Calculated properties

| Compound | Space group | Case | Functional | Result | lab value |
|---|---|---|---|---|---|
| NaLi₂CuTiSe₄ | P4̄2m | - | DFT (PBE) | lattice constant a 6.291 Å; lattice constant c 5.744 Å; density 3.391 g/cm³; mean distance to the nearest neighbour 2.512 Å; shortest distance from Li to its first shell of neighbours 2.624 Å; longest distance from Li to its first shell of neighbours 2.624 Å | - |
| VSe₂ (vanadium diselenide) | - | isolated sheet | DFT (PBEsol) | lattice constant a 3.269 Å; mean distance to the nearest neighbour 2.463 Å; height between the outermost atoms 3.165 Å | - |
| TiMo | Cmmm | - | DFT (PBEsol) | lattice constant a 3.132 Å; lattice constant b 4.627 Å; lattice constant c 4.249 Å; density 7.756 g/cm³; mean distance to the nearest neighbour 2.639 Å; shortest distance from Mo to its first shell of neighbours 2.639 Å | - |
| ordered Hf₀.₂₅Zr₀.₂₅Ti₀.₅N | Cmmm | +4.5% (001) biaxial strain | r2SCAN meta-GGA | lattice constant a 6.540 Å; lattice constant b 9.225 Å; lattice constant c 3.046 Å; density 7.615 g/cm³; mean distance to the nearest neighbour 2.226 Å; shortest distance from Zr to its first shell of neighbours 2.269 Å | - |
| SnGeSi2O8 | P2/m | -2.4% biaxial strain in the (001) plane | DFT (PBE) | lattice constant a 4.334 Å; lattice constant b 2.823 Å; lattice constant c 9.156 Å; density 5.568 g/cm³; mean distance to the nearest neighbour 1.835 Å; shortest distance from Ge to its first shell of neighbours 1.881 Å | - |
| tetragonal barium peroxide | - | - | DFT (PBE) | lattice constant a 3.835 Å; lattice constant c 6.918 Å; density 5.527 g/cm³; mean distance to the nearest neighbour 1.903 Å; shortest distance from O to its first shell of neighbours 1.499 Å; longest distance from O to its first shell of neighbours 1.499 Å | a = 5.384 Å (CaC2 type, larger face-centred tetragonal cell), density 5.43 g/cm³ (tetragonal) |
| ordered In₁.₅Ga₀.₅O₃ | R3 | -2% (0001) biaxial strain | DFT (PBEsol) | lattice constant a 5.285 Å; lattice constant c 14.52 Å; density 7.236 g/cm³; mean distance to the nearest neighbour 2.032 Å; shortest distance from In to its first shell of neighbours 2.093 Å; longest distance from In to its first shell of neighbours 2.260 Å | - |
| monoclinic indium vanadate | C2/m | - | DFT (PBEsol) | lattice constant a 10.32 Å; lattice constant b 9.437 Å; lattice constant c 7.066 Å; density 4.590 g/cm³; mean distance to the nearest neighbour 1.773 Å; β of the conventional cell 104.9 ° | a = 10.271, b = 9.403, c = 7.038 Å (powder X-ray diffraction, on the paper's own axes); InVO4 (phase not stated): density 4.61 g/cm³ (crystalline phase) |
| HfWCo | Fmmm | +1.5% (100) biaxial strain | DFT (PBEsol) | lattice constant a 4.852 Å; lattice constant b 8.679 Å; lattice constant c 8.768 Å; density 15.16 g/cm³; mean distance to the nearest neighbour 2.552 Å; shortest distance from Co to its first shell of neighbours 2.426 Å | - |
| ReTe₂ (rhenium ditelluride) | P6₃/mmc | - | rev-vdW-DF2 | lattice constant a 3.679 Å; lattice constant c 13.34 Å; density 9.376 g/cm³; mean distance to the nearest neighbour 2.702 Å; shortest distance from Re to another atom 2.702 Å | ReTe2 (orthorhombic, Pbca): density 9.712 g/cm³ (calculated from lattice constants) |
| ordered Mg₀.₂₅Zn₀.₇₅O | Pm | Pm atomic arrangement with 38% mixed pairs | DFT-LDA | lattice constant a 5.541 Å; lattice constant b 3.217 Å; lattice constant c 10.28 Å; density 5.157 g/cm³; mean distance to the nearest neighbour 1.947 Å; β of the conventional cell 90.14 ° | - |
| CoPd₂As | Pnma | - | DFT (PBE) | lattice constant a 5.551 Å; lattice constant b 7.648 Å; lattice constant c 5.485 Å | - |
| PtMo3Te8 | Pmm2 | -0.75% biaxial strain in the (010) plane | rVV10 | lattice constant a 3.584 Å; lattice constant b 14.22 Å; lattice constant c 6.277 Å; density 7.806 g/cm³; mean distance to the nearest neighbour 2.766 Å; shortest distance from Mo to its first shell of neighbours 2.759 Å | - |
| Ag₁₂Sn₃Sb | Pmm2 | - | r2SCAN meta-GGA | lattice constant a 4.800 Å; lattice constant b 6.069 Å; lattice constant c 10.43 Å; density 9.687 g/cm³; mean distance to the nearest neighbour 2.951 Å; shortest distance from Ag to its first shell of neighbours 2.937 Å | - |
| TiNbRu4Al2 | P4/mmm | +2% biaxial strain in the (001) plane | r2SCAN meta-GGA | lattice constant a 4.403 Å; lattice constant c 6.017 Å; density 8.529 g/cm³; mean distance to the nearest neighbour 2.663 Å; shortest distance from Al to its first shell of neighbours 2.660 Å; longest distance from Al to its first shell of neighbours 2.673 Å | - |
| TlCl (thallium chloride) | Fm3̄m | - | DFT (PBE) | lattice constant a 6.521 Å; density 5.745 g/cm³; mean distance to the nearest neighbour 3.261 Å; shortest distance from Tl to its first shell of neighbours 3.261 Å; longest distance from Tl to its first shell of neighbours 3.261 Å | density 6.37 g/cm³ (NaCl structure); TlCl (Fm-3m): a = 6.3 Å (film) |